Calculated properties

At the PW91 level, Cd substituting for As in K2As2SnS6 [P-3] (1 in 6) (remark: doubtful: it includes the strain energy of another functional's geometry) shows a substitution energy of 1.21 eV. At the PBEsol level, the (001) surface of Ir2SbAsS2 [P21] (11.8 Å film) shows a surface energy of 1.40 J/m2. At the PBEsol level, post-perovskite CaIrO3 shows a density of states within about 0.4 eV of the Fermi level of 0.521 states/eV per atom, a spin polarisation near the Fermi level of -8.72 % and a largest spin moment on one atom of 0.250 μB. At the PBEsol level, Ir2Co [Immm] shows a volume of 12.8 Å³/atom. At the SevenNet-0 (machine-learned potential) level, an iron dopant on an aluminum site (Fe_Al) in AlBN2 [P3m1] ((0001)-oriented, in-plane biaxial strain of -1.6%, 1 of 9 sites doped) shows a substitution energy of 3.32 eV. According to r2SCAN, w-AlN has a computed widest gap near the Fermi level of 4.860 eV and a computed gap between filled and empty levels of 4.860 eV. When it is measured, the band gap is 6.02 eV (298 K, direct). At the PBEsol level, a (110)-oriented IrMn surface [P4/mmm] (d_slab = 3.7 Å) shows a density of states within about 0.2 eV of the Fermi level of 1.464 states/eV per atom and a spin polarisation near the Fermi level of 25.48 %. At the PBE+D3(BJ) level, 2H-VS2 [P6_3/mmc] shows a density of states within about 0.2 eV of the Fermi level of 0.464 states/eV per atom, a spin polarisation near the Fermi level of -33.79 % and a largest spin moment on one atom of 0.700 μB. According to PBE, S substituting for N in Si2N2O [Cmc21] (1 in 12) (remark: doubtful: it includes the strain energy of another functional's geometry) has a substitution energy of 4.73 eV. At the r2SCAN level, Sn2GeSi [P3m1] shows a lattice constant a of 4.246 Å, a lattice constant c of 7.157 Å, a density of 5.024 g/cm³, a mean distance to the nearest neighbour of 2.587 Å and a mean distance from Si to its 4 nearest neighbours of 2.560 Å. At the LDA level, the (001) surface of AgCuSn [I4/mmm] (18.9 Å film) shows a work function of 4.72 eV. According to PET-OMat-S (machine-learned potential), TaPtAl2 [I4/mmm] has a volume of 15.9 Å³/atom. At the PBE level, a neutral niobium vacancy (V_Nb) (6-fold site) in Ta2Nb2C3 [R3m] (28-atom supercell, referenced to the pure elements) shows a defect formation energy of 4.91 eV. According to PBE, a tellurium dopant on an iodine site (Te_I) in Cs2SnI6 [Fm-3m] (site fraction 1/24) has a mean distance from the doped site to its nearest neighbour of 2.854 Å and a change in volume per atom of -1.431 %. At the r²SCAN+rVV10 level, a freestanding sheet of Tl2O [R-3m] (layer number N = 1) shows a computed band gap of 1.16 eV. At the optB88-vdW level, the (010) surface of WMoC [Pna21] (12.2 Å film) shows a work function of 4.38 eV. According to PET-OMat-S+D3(BJ) (machine-learned potential), a neutral Sb vacancy in NaSbTe2 [R-3m] (28-atom cell, from the pure elements) has a defect formation energy of 2.43 eV. According to LDA, CrSbS3 [P3m1] has a computed band gap of 0.00 eV. Measurements on CrSbS3 (Pnma) find a band gap of 0.9 eV (resistivity against temperature). According to PBE, C40 NbSi2 [P6_222] has a density of states within about 0.2 eV of the Fermi level of 0.389 states/eV per atom. According to LDA, a freestanding sheet of W2Mo2S5Se3 [Cm] (layer number N = 1) (remark: doubtful) has an ionization energy of 5.60 eV. According to PBEsol, a (0001)-oriented MgAl2 surface [P-3m1] (d_slab = 7.2 Å) has a work function of 4.12 eV. According to PBEsol, a (100)-oriented surface of cassiterite (SnO2) (d_slab = 11.9 Å) has an ionization energy of 8.05 eV. In the lab, SnO2 (P42/mnm) shows an ionisation energy of 8.6 eV. According to PBE+D3(BJ), a freestanding sheet of Hf3S5Se [Cm] (layer number N = 1) has a computed band gap of 0.96 eV. When bulk Hf3S5Se (alloy, P-3m1) is measured, the band gap is 1.73 eV (300 K, optical absorption edge). At the HSE06@PBE level, a (010)-oriented CsGeBr2Cl surface [Cm] (d_slab = 16.0 Å) shows a computed smallest direct gap of 3.045 eV.